Ga6N2P3As in P3m1, No. 156, ε_biax = +2% in the (0001) plane by r²SCAN -> lattice parameter a 3.737 angstrom, lattice parameter c 17.98 angstrom, density ρ 4.690 g/cm3, average nearest-neighbor distance 2.182 angstrom, minimum first-shell coordination distance d_min of N 1.943 angstrom, d_max from N to its first coordination shell 2.218 angstrom
BaPtBiO6 in P312, No. 149, +0.5% uniaxial strain parallel to [11-20] by MACE-MPA-0 (machine-learned potential) (remark: without LO-TO splitting) -> ω_max(Γ) 564 1/cm
Ba6S5Te in C2/m, No. 12, +6.75% [001]/[010] shear strain by r²SCAN -> lowest ω_opt(Γ) (< 0 if imaginary) 57.92 1/cm, mean high-frequency relative permittivity 4.588, zero-frequency electronic refractive index (directional average) 2.142
Si2GeSn in Cm, -1% uniaxial strain along [010] by GFN1-xTB (tight binding) (remark: without LO-TO splitting) -> ω_max(Γ) 473 1/cm
Fe2InB2 in Cmmm by rVV10 -> net magnetization 0.00 μB per atom
AuCuGa2Te2Se2 in C2, No. 5 by r²SCAN+SOC -> E_form -0.36 eV atom⁻¹
WTiV2C4 in Pmm2 by SCAN+rVV10 -> average DOS within approximately ±0.2 eV of the Fermi level 0.534 states/eV per atom
K2TlVSe4 in I-42m, No. 121, +2% uniaxial strain parallel to [001] by GGA-PBEsol -> volume 29.6 Å^3/atom
Al3BN2P2 in Pm by r²SCAN -> mean first-shell distance at the Al site 2.019 angstrom
Ca3AuSn2 in P4/mmm, No. 123 by SevenNet-l3i5 (machine-learned potential) (remark: without LO-TO splitting) -> ω_max(Γ) 165 1/cm
Rb2Ga2SiGe in P-6m2, No. 187, ε_biax = +3% in the (0001) plane by LDA -> volume 29.4 Å^3/atom
SnGe2STe2 in P3m1, No. 156, at 2 GPa by r²SCAN (remark: without LO-TO splitting) -> ω_max(Γ) 221 1/cm
AgAlSnS4 in I-4, No. 82, ε_biax = -0.8% in the (001) plane by GGA-PBEsol -> lowest ω_opt(Γ) (< 0 if imaginary) 58.39 1/cm, mean high-frequency relative permittivity 6.858, zero-frequency electronic refractive index (directional average) 2.619, birefringence Δn (ne − no) -0.023
FeSi-type RuSi in P213, +1% uniaxial strain along [110], other dimensions held by HSE -> computed energy gap 0.73 eV [experimental value: unstrained RuSi (P213): band gap 0.26 eV (electrical transport)]
Hf2Ti2BiSb in I4mm, No. 107 by optB86b-vdW -> average DOS within approximately ±0.4 eV of the Fermi level 0.732 states/eV per atom
Ba2AgO2I in R-3m, No. 166 by PET-OMAD-S (machine-learned potential) -> arithmetic mean of the Voigt and Reuss shear moduli 13.96 GPa, Hill Young's modulus EH 37.57 GPa, C11 64.79 GPa, C12 33.83 GPa, C13 26.09 GPa, C33 63.20 GPa
BaBe2PAs in I4mm, No. 107 by SevenNet-0 (machine-learned potential) (remark: doubtful: it relaxed to a cell whose proportions differ from the given one's by over 8%; without LO-TO splitting) -> ω_max(Γ) 515 1/cm
VSe in P63/mmc, No. 194, uniaxial ε_[0001] = +2%, ε⊥ = 0 by HSE (remark: not the ground state) -> largest local magnetic moment (spin contribution) 2.749 Bohr magnetons, ΔE vs. the undeformed cell 3.583 meV atom⁻¹, applied uniaxial stress (σ > 0 for tension) 2.911 GPa
Mg2ZnN2 in I4/mmm, No. 139, at 8 GPa by HSE -> computed energy gap 1.15 eV
SrCa2In3Bi6 in C2/m, No. 12 by PET-MAD-S 1.6 (machine-learned potential) -> arithmetic mean of the Voigt and Reuss shear moduli 10.47 GPa, Hill Young's modulus EH 28.54 GPa, highest Gamma-point phonon wavenumber of the calculated cell 150.7 1/cm, ΔE_mix vs. P4/mmm SrInBi2 and P4/mmm CaInBi2 -0.038 meV atom⁻¹, Poisson's ratio from the Hill-averaged bulk and shear moduli 0.363, longitudinal acoustic velocity (polycrystalline average) 2.456 km/s
ZrC in P6/mmm, No. 191 by HSE (remark: without LO-TO splitting) -> ω_max(Γ) 670 1/cm
TaNbRh4Al6 in I4/mmm, No. 139 by optB86b-vdW -> E_form -0.79 eV atom⁻¹
α-quartz GeO2 in P3121 by LDA (remark: without LO-TO splitting) -> ω_max(Γ) 919 1/cm [experimental value: highest zone-centre phonon 960 cm⁻¹ (Raman)]
Sr2Ca3Bi2O2 in P-4m2, No. 115 by mBEEF -> volume 26.7 Å^3/atom